First-principles data

At the WC level, ordered Zn0.5Cd0.5Te in P-4m2, #115 shows a calculated smallest direct gap of 0.691 eV.

According to DFT-PBE, cubic barium titanium oxide in Pm-3m, #221 has a calculated smallest direct gap of 1.866 eV. As measured, BaTiO3 (Pm-3m) has a band gap of 3.41 eV (thermal gap from high-temperature equilibrium conductivity (above 600 C), conductivity minimum vs PO2).

According to DFT (r2SCAN), a two-dimensional crystal of ordered In0.5Ga0.5Te has a calculated smallest direct gap of 1.741 eV.

At the TPSS level, cubic perovskite YAlO3 in Pm-3m shows a calculated smallest direct gap of 3.602 eV.

According to HSE06@PBE, Ge2As2Te5 in P-3m1, #164 (+2% equibiaxial strain in (0001), other strain components zero) has a calculated smallest direct gap of 0.636 eV.

At the HSE06@PBE level, In2O3 (indium sesquioxide) in P-3m1, #164 shows a calculated smallest direct gap of 2.162 eV. In experiments on In2O3 (cubic, Ia-3), the band gap is 2.8 eV (direct).

At the HSE06@PBE level, alpha-CsPbI3 in Pm-3m shows a calculated smallest direct gap of 1.735 eV.

At the DFT-PBEsol level, Ba2TiSnO6 in P4/mmm, #123 (+3% uniaxial deformation along [110]) shows a calculated smallest direct gap of 1.908 eV.

According to r²SCAN+rVV10, paraelectric lithium metaniobate has a calculated smallest direct gap of 2.954 eV. Experiment gives LiNbO3 (R3c) a smallest direct gap of 4.0 eV (single crystal, 298 K, direct transition).

At the HSE06@PBE level, ordered Ga0.5Al1.5O3 in R3, #146 (biaxially strained by +1.2% in the (0001) plane) shows a calculated smallest direct gap of 6.013 eV. In the lab, Ga0.5Al1.5O3 (alloy, R-3c) shows a band gap of 7.88 eV (film, XPS energy-loss onset).

According to GLLB-SC, ordered Ba0.5Sr0.5TiO3 in Pmm2, #25 has a calculated smallest direct gap of 4.165 eV. In experiments on Ba0.5Sr0.5TiO3 (alloy, Pm-3m), the smallest direct gap is 3.96 eV (film, optical transmittance).

According to HSE03, La3Si2N3O4 in Immm, #71 has a calculated smallest direct gap of 2.375 eV.

At the HSE06@PBE level, ordered AlIn0.5Ga0.5O3 in R3, #146 (-1.6% uniaxial deformation along [11-20]) shows a calculated smallest direct gap of 4.821 eV.

According to WC, Rb2Cs2PI in R-3m (remark: doubtful: the gap is so narrow that the bands may be crossed or inverted) has a calculated smallest direct gap of 0.263 eV.

At the DFT-PBEsol level, Sc5Al3N8 in P-6m2 shows a calculated smallest direct gap of 1.931 eV.

According to PBEsol0, ordered Cd0.5Zn0.5O in P3m1, #156 (biaxially strained by -1% in the (0001) plane) has a calculated smallest direct gap of 2.049 eV.

At the hybrid DFT (HSE06) level, a two-dimensional crystal of WS2 (tungsten(IV) sulfide) (in-plane strain: +3%, biaxial) shows a calculated smallest direct gap of 2.063 eV.

At the HSE06@PBE level, MgO2 (magnesium dioxide) in R-3m, #166 (sheared by +1.8% between the [1-100] and [0001] axes) shows a calculated smallest direct gap of 4.558 eV. Experimentally, MgO2 (Pa-3) has an optical gap of 4.41 eV (nanostructure, UV-Vis absorption).

According to HSE06@PBE, Al3P2As in C222, #21 (biaxially strained by +1.6% in the (001) plane) has a calculated smallest direct gap of 2.013 eV.

According to GW (G0W0 from PBE), B20 RuGe in P213, #198 (remark: doubtful: the step to a band edge, which was taken from another method's bands, may not hold here) has a calculated smallest direct gap of 0.356 eV. Experiment gives it a band gap of 0.15 eV (B20 cubic, ceramic, electrical resistivity).

At the PBEsol+U level, Ruddlesden-Popper distrontium titanate in I4/mmm, #139 shows a calculated smallest direct gap of 2.540 eV.

At the GLLB-SC level, NaSi2N3 in Cmc21, #36 (-2.4% uniaxial deformation along [010]) shows a calculated smallest direct gap of 7.087 eV.

According to DFT (r2SCAN), GaP in R-3m (-0.75% biaxial strain in the (0001) plane) has a calculated smallest direct gap of 1.619 eV. Measurements on unstrained GaP (zincblende, F-43m) find a smallest direct gap of 2.78 eV (300 K, at zone centre).

At the r²SCAN+D3(BJ) level, SiO2 (silicon(IV) oxide) in I4/mmm, #139 (pressurized to 6 GPa) shows a calculated smallest direct gap of 6.050 eV. Measurements on SiO2 (P42/mnm) at ambient pressure find an optical gap of 8.75 eV (single crystal, 290 K, optical absorption threshold).